Computed values

Q: What does r²SCAN give for the barium strontium manganese oxide Ba₇Sr₈MnO₁₆ (C2/m) (remark: the magnetic order is undecided)?
A: The largest atomic moment is 4.31 μB, the magnetisation is 0.10 T and the lead of parallel spins over the best other order is 0.0 meV per magnetic atom.

Q: What does r²SCAN give for the V-Ga-Sn compound V₆GaSn (Pm3̄)?
A: The largest atomic moment is 1.34 μB, the magnetisation is 0.00 T, the size of the spin polarisation at Fermi level is 0.00 % and the lead of parallel spins over the best other order is -39 meV per magnetic atom.

Task: estimate the r²SCAN+rVV10 result for the Pa-Zr compound PaZr₂ (P6̄m2).
Answer: largest atomic moment 0.43 μB, magnetisation 0.13 T, size of the spin polarisation at Fermi level 4 % and lead of parallel spins over the best other order 5 meV per magnetic atom

Task: estimate the r²SCAN+U result for Y2FeCrO6 (P21/c).
Answer: largest atomic moment 3.94 μB, magnetisation 0.00 T and lead of parallel spins over the best other order -94 meV per magnetic atom

Task: estimate the r²SCAN result for CoSi₁₅N₃₂ (R3̄) (remark: the magnetic order is undecided).
Answer: largest atomic moment 0.78 μB, magnetisation 0.03 T and lead of parallel spins over the best other order 0.0 meV per magnetic atom

Q: What does r²SCAN give for L12 MnPd₃ (Pm3̄m) (remark: the magnetic order is undecided)?
A: The largest atomic moment is 4.18 μB, the magnetisation is 0.00 T, the size of the spin polarisation at Fermi level is 0.00 % and the lead of parallel spins over the best other order is -4 meV per magnetic atom.
When MnPd3 (I4/mmm) is measured, the ordered moment is 4 μB (powder, for Mn, neutron diffraction).

Q: What does r²SCAN give for the gadolinium scandium oxide Gd₃ScO (Pm3̄m)?
A: The largest atomic moment is 7.12 μB, the magnetisation is 0.00 T, the size of the spin polarisation at Fermi level is 0.00 % and the lead of parallel spins over the best other order is -4 meV per magnetic atom.

Q: What does r²SCAN give for Be15MoS16 (I-42m) (remark: the magnetic order is undecided)?
A: The largest atomic moment is 2.21 μB, the magnetisation is 0.10 T and the lead of parallel spins over the best other order is -2 meV per magnetic atom.

Q: What does HSE06 give for the silver zinc nickel oxide AgZn₇Ni₈O₁₆ (R3̄m) (remark: the magnetic order is undecided)?
A: The largest atomic moment is 1.71 μB, the magnetisation is 0.11 T and the lead of parallel spins over the best other order is -3 meV per magnetic atom.

Task: estimate the r²SCAN result for Ba4Ce2O7 (Cmce).
Answer: largest atomic moment 0.64 μB, magnetisation 0.00 T and lead of parallel spins over the best other order -2 meV per magnetic atom

Task: estimate the r²SCAN result for the cesium chromium chloride Cs₂CrCl₄ (I4/mmm) (remark: the magnetic order is undecided).
Answer: largest atomic moment 3.50 μB, magnetisation 0.21 T, size of the spin polarisation at Fermi level 100 % and lead of parallel spins over the best other order 0.0 meV per magnetic atom

Task: estimate the r²SCAN result for the lead copper oxide PbCuO₂ (Imma).
Answer: largest atomic moment 0.55 μB, magnetisation 0.00 T and lead of parallel spins over the best other order -79 meV per magnetic atom

Task: estimate the r²SCAN+U result for Ti2VO4 (P-1) (remark: the magnetic order is undecided).
Answer: largest atomic moment 2.07 μB, magnetisation 0.72 T, size of the spin polarisation at Fermi level 100 % and lead of parallel spins over the best other order 4 meV per magnetic atom

Task: estimate the r²SCAN result for the Mn-Fe compound Mn₂Fe₃ (C2/c).
Answer: largest atomic moment 3.61 μB, magnetisation 2.78 T, size of the spin polarisation at Fermi level 47 % and lead of parallel spins over the best other order 44 meV per magnetic atom

Q: What does r²SCAN+rVV10 give for the Ba-Rh-Ga compound Ba₂RhGa (R3m) (remark: the magnetic order is undecided)?
A: The largest atomic moment is 0.03 μB, the magnetisation is 0.03 T and the size of the spin polarisation at Fermi level is 7 %.

Task: estimate the r²SCAN result for Ta2CoB2 (P4/mbm) (remark: the magnetic order is undecided).
Answer: largest atomic moment 1.63 μB, magnetisation 0.00 T, size of the spin polarisation at Fermi level 0.00 % and lead of parallel spins over the best other order -1 meV per magnetic atom

Task: estimate the r²SCAN result for MnRuBe4 (F-43m).
Answer: largest atomic moment 3.14 μB, magnetisation 0.63 T, size of the spin polarisation at Fermi level 72 % and lead of parallel spins over the best other order 124 meV per magnetic atom

Q: What does HSE06+D3 give for DyWO4 (P2/c) (remark: 4f moments left out)?
A: The largest atomic moment is 0.36 μB, the magnetisation is 0.00 T and the lead of parallel spins over the best other order is -9 meV per magnetic atom.

Q: What does r²SCAN give for the cobalt gold oxide CoAu₂O₅ (P1̄) (remark: the magnetic order is undecided)?
A: The largest atomic moment is 1.91 μB, the magnetisation is 0.31 T, the size of the spin polarisation at Fermi level is 95 % and the lead of parallel spins over the best other order is 3 meV per magnetic atom.

Task: estimate the HSE06 result for MoO(SO₄) (P4/n) (remark: the magnetic order is undecided).
Answer: largest atomic moment 1.06 μB, magnetisation 0.00 T and lead of parallel spins over the best other order -3 meV per magnetic atom

Task: estimate the r²SCAN result for the titanium niobium telluride Ti₄NbTe₈ (C2/m) (remark: the magnetic order is undecided).
Answer: largest atomic moment 1.00 μB, magnetisation 0.10 T, size of the spin polarisation at Fermi level 61 % and lead of parallel spins over the best other order 3 meV per magnetic atom

Q: What does r²SCAN+rVV10 give for UCo3Si2 (C2/m) (remark: the magnetic order is undecided)?
A: The largest atomic moment is 1.76 μB, the magnetisation is 0.15 T and the size of the spin polarisation at Fermi level is 12 %.

Q: What does r²SCAN+U give for Sr₃Fe₂(SeO₃)₆ (R3̄c)?
A: The largest atomic moment is 4.05 μB, the magnetisation is 0.00 T and the lead of parallel spins over the best other order is -5 meV per magnetic atom.

Q: What does r²SCAN give for the Ni-Cu compound Ni₅Cu₃ (R3̄m)?
A: The largest atomic moment is 0.63 μB, the magnetisation is 0.36 T, the size of the spin polarisation at Fermi level is 62 % and the lead of parallel spins over the best other order is 16 meV per magnetic atom.

Q: What does r²SCAN+U+rVV10 give for the bismuth nickel oxide BiNiO₃ (P1̄)?
A: The largest atomic moment is 1.66 μB, the magnetisation is 0.00 T and the lead of parallel spins over the best other order is -62 meV per magnetic atom.
Experimentally, it has an ordered moment of 1.76 μB (for Ni, 5 K, neutron powder diffraction).

Task: estimate the r²SCAN+U result for ordered CaW₀.₁₂₅Mo₁.₈₇₅O₄ (C2).
Answer: largest atomic moment 1.78 μB, magnetisation 0.00 T and lead of parallel spins over the best other order -85 meV per magnetic atom

Q: What does r²SCAN give for the La-Mn-Al compound LaMnAl₁₁ (C2/m)?
A: The largest atomic moment is 2.76 μB, the magnetisation is 0.00 T, the size of the spin polarisation at Fermi level is 0.00 % and the lead of parallel spins over the best other order is -43 meV per magnetic atom.

Q: What does r²SCAN give for the Pd-Cu compound Pd₄Cu (I4/mmm) (remark: the magnetic order is undecided)?
A: The largest atomic moment is 0.35 μB, the magnetisation is 0.17 T, the size of the spin polarisation at Fermi level is 63 % and the lead of parallel spins over the best other order is 0.0 meV per magnetic atom.

Task: estimate the r²SCAN result for the Ca-Au-In compound Ca₆AuIn₂ (P6̄2m).
Answer: largest atomic moment 0.15 μB, magnetisation 0.07 T and size of the spin polarisation at Fermi level 23 %

Task: estimate the r²SCAN result for the Er-Fe-Ir compound ErFeIr (Imma) (remark: 4f moments left out).
Answer: largest atomic moment 2.87 μB, magnetisation 0.62 T, size of the spin polarisation at Fermi level 33 % and lead of parallel spins over the best other order 9 meV per magnetic atom

Task: estimate the r²SCAN result for the Hf-Cr compound HfCr₂ (Fd3̄m).
Answer: largest atomic moment 2.10 μB, magnetisation 0.00 T, size of the spin polarisation at Fermi level 0.00 % and lead of parallel spins over the best other order -16 meV per magnetic atom

Q: What does r²SCAN give for the indium vanadium oxide InVO₂ (C2/m) (remark: the magnetic order is undecided)?
A: The largest atomic moment is 1.40 μB, the magnetisation is 0.40 T, the size of the spin polarisation at Fermi level is 74 % and the lead of parallel spins over the best other order is 1 meV per magnetic atom.